First-principles data

At the r²SCAN level, Ni3 P4 Sr2 [P-4m2] shows a bulk resistivity at room temperature of 32 μΩ cm.
At the HSE06 level, In2AlAs3 [Cmc21] shows a calculated direct band gap of 1.190 eV.
At the r²SCAN+D3(BJ) level, Mg1 Sc2 Te4 [R-3m] shows a conduction-band effective mass of 0.59 m_0.
At the r²SCAN+rVV10 level, Co1 S2 Ti1 [P-31m] (remark: doubtful: the cell and its end members may not have kept one structure) shows an energy relative to the composition-weighted average of TiS and CoS in their P63/mmc forms of -98.69 meV per atom.
Experimentally, Mg1 N2 Si1 (Pna21) has a smallest direct gap of 6.35 eV (film, optical transmittance). At the HSE06 level, Mg1 N2 Si1 [R3m] (on the lattice of MgGeN2) shows a calculated direct band gap of 2.325 eV.
According to r²SCAN, Ga2 In5 P7 [Imm2] has a conduction-band effective mass of 0.09 m_0.
According to PET-MAD-S 1.6 (machine-learned potential), Mg2 Se1 Te3 Zn2 [R3m] (+1% uniaxial strain along [11-20]) (remark: without LO-TO splitting) has a highest optical phonon frequency at Γ of 297 1/cm.
At the rMGGAC level, As1 In4 P2 Sb1 [I-42m] shows a direction-averaged hole mass m_h (harmonic mean) of 0.208 m_0.
At the optB86b-vdW level, As2 B4 In1 P1 Sb2 [P1] shows a direction-averaged hole mass m_h (harmonic mean) of 0.243 m_0.
In the lab, Cs2HfBr6 (Fm-3m) shows a formation enthalpy of -1793 kJ/mol (298 K). According to LDA, cubic Cs2HfBr6 has a formation enthalpy of -2.2 eV atom⁻¹.
At the r²SCAN level, Ag1 Cd2 Pt1 [P4/mmm] shows a ρλ along the c-axis of 9.687 10⁻¹⁶ Ω m².
At the r²SCAN level, Bi1 Ga2 Sb1 [I-42d] shows a formation enthalpy of -0.1 eV atom⁻¹.
At the LDA level, infinite-layer SrCuO2 [P4/mmm] (+3.6% uniaxial strain along [110], other dimensions held) shows a N(E) within ~0.2 eV of E_F of 0.195 states/eV per atom and a mean Fermi speed of 6.334 10⁵ m/s.
At the HSE06 level, Hg1 In2 Se1 Te3 [P1] shows a calculated direct band gap of 1.290 eV.
According to LAK, ZnAlSbTe [R3m] (-2% uniaxial strain along [1-100]) has a calculated direct band gap of 1.788 eV.
According to MACE-MPA-0 (machine-learned potential), Ga1 Hf3 Ni6 Zn2 [Immm] has a volume of 14 Å^3/atom.
According to r²SCAN, Co4 Ni5 [I4/mmm] has a formation enthalpy of 0.0 eV atom⁻¹.
At the MACE-MPA-0 (machine-learned potential) level, Mg2CdZn3S6 [P3m1] shows a minimum optical phonon frequency ω_min at the Γ point (imaginary modes negative) of -48.83 1/cm.
According to r²SCAN, Al2 Co1 Ni1 [Cm] (on the lattice of PtNiAl2) has a magnetic moment per atom of 0.3 μ_B/atom.
According to r²SCAN, Ag2 Ge1 Hg1 S1 Se3 [Cm] has a volume of 26 Å^3/atom.
At the PBEsol level, Hf2 In1 Mo1 [P4/mmm] shows a volume of 19 Å^3/atom.
At the WC level, Al2 Ga1 Ge1 La2 [P-6m2] shows a volume of 23 Å^3/atom.
According to PBEsol+SOC, Ge1 Si2 Sn2 [R3m] (-1.6% uniaxial strain along [0001]) has a calculated band gap of 0.0 eV.
At the WC level, CaSnS2 [P4/mmm] shows a G_Hill of 33.19 GPa, a VRH-averaged elastic modulus E of 84.59 GPa, a ν_H of 0.274, an isotropic aggregate V_P of 5.162 km s⁻¹, a transverse acoustic velocity v_T in polycrystalline form of 2.879 km s⁻¹ and a θ_D from the mean sound velocity of 335.1 K.
At the r²SCAN level, Cu2 In1 Sn4 [R-3m] shows a N(E) within ~0.2 eV of E_F of 0.350 states/eV per atom.
At the r²SCAN+D3(BJ)-ATM level, InGaAl4P2As4 [Cm] (+3% biaxial strain in the (100) plane) shows an orientationally averaged electronic relative permittivity ε_r,∞ of 9.079 and a polarization-averaged long-wavelength refractive index of 3.013.
According to MACE-MPA-0 (machine-learned potential), As2 Lu3 S1 [P-3m1] has a volume of 22 Å^3/atom.
According to r²SCAN, Ag1 Hf1 S4 Y1 [Imma] (remark: without LO-TO splitting) has a highest optical phonon frequency at Γ of 349 1/cm.
According to r²SCAN, Ca1 Mg2 O8 Sb2 [P-3] has an orientationally averaged electronic relative permittivity ε_r,∞ of 2.829, a polarization-averaged long-wavelength refractive index of 1.682 and a signed birefringence (n_ε − n_ω) of 0.011.
According to LDA, Ag3 K3 Sb2 [R-3m] (remark: doubtful: it includes the strain energy of another functional's geometry) has a formation enthalpy of -0.3 eV atom⁻¹.
At the r²SCAN level, MgSnP2O8 [C2/m] (-0.5% biaxial strain in the (100) plane) shows a minimum optical phonon frequency ω_min at the Γ point (imaginary modes negative) of 157.9 1/cm, an orientationally averaged electronic relative permittivity ε_r,∞ of 2.890 and a polarization-averaged long-wavelength refractive index of 1.700.
According to PET-OMat-S (machine-learned potential), Al5 Co1 Ta1 [P4/mmm] (remark: without LO-TO splitting) has a highest optical phonon frequency at Γ of 372 1/cm.